Calculated properties

Q: What does HSE give for W₄TaN₅ (P6̄m2)?
A: The volume is 10.2 Å³ per atom.

Q: What does PET-OMAD-S (machine-learned potential) give for In₂GaAlP₄ (Pm) (uniaxially strained by -1% along [010])?
A: The volume is 22.7 Å³ per atom.

Task: estimate the mBEEF result for ammonium bromide (Imm2).
Answer: volume 13.6 Å³ per atom
As measured, NH4Br (P-43m) has a volume of 10.67 Å³/atom (diffraction).

Task: estimate the r²SCAN result for LaLuScAu₃ (I4/mmm).
Answer: volume 22.3 Å³ per atom

Task: estimate the r2SCAN-L result for CuAg2C3N3S3 (Cm).
Answer: volume 20.7 Å³ per atom

Task: estimate the r²SCAN result for orthorhombic PtSi (Pnma) (-1.5% biaxial strain in the (100) plane).
Answer: volume 14.9 Å³ per atom
Experiment gives unstrained PtSi (Pnma) a volume of 14.79 Å³/atom (diffraction).

Task: estimate the vdW-DF result for strontium zincate (R3̄m).
Answer: volume 19.9 Å³ per atom
Measurements on SrZnO2 (Pnma) find a volume of 13.90 Å³/atom (diffraction).

Q: What does r²SCAN give for calcium indium oxide (P2₁/m)?
A: The volume is 14.1 Å³ per atom.

Q: What does GGA-PBEsol give for TaW₅ (Cmmm) (at 1.5 GPa)?
A: The volume is 15.9 Å³ per atom.

Q: What does r2SCAN+D3(BJ) give for BeZn₃O₄ (P4̄m2)?
A: The volume is 10.3 Å³ per atom.

Q: What does r²SCAN give for InYO₂ (P6₃/mmc)?
A: The volume is 16.7 Å³ per atom.

Q: What does PET-OMat-S (machine-learned potential) give for ferrous telluride (Fm3̄m) (remark: not the ground state)?
A: The volume is 20.1 Å³ per atom.
In the lab, FeTe (P63/mmc) shows a volume of 17.67 Å³/atom (diffraction).

Q: What does HSE give for In₂AlP₂As (Cm) (at 0.5 GPa)?
A: The volume is 24.5 Å³ per atom.

Q: What does LAK give for zinc-blende beryllium selenide (-2.4% equibiaxial strain in (111))?
A: The volume is 16.9 Å³ per atom.

Q: What does r²SCAN give for ordered Sn₀.₁₂₅Ge₀.₁₂₅Si₀.₇₅ (P4̄2m) (+2.4% equibiaxial strain in (001))?
A: The volume is 22.7 Å³ per atom.

Q: What does HSE06+D3 give for Cu₂GeCl₆ (R3̄)?
A: The volume is 22.2 Å³ per atom.